ordered Mg₀.₃₇₅Cd₀.₆₂₅S₀.₈₇₅Se₀.₁₂₅ [P3m1]
functional: HSE06@PBE
theoretical band gap: 2.08 eV

Te-I, -0.75% (10-10) biaxial strain
functional: GW (G₀W₀@PBE)
theoretical band gap: 0.50 eV
lab value: unstrained Te (P3221): band gap 0.33 eV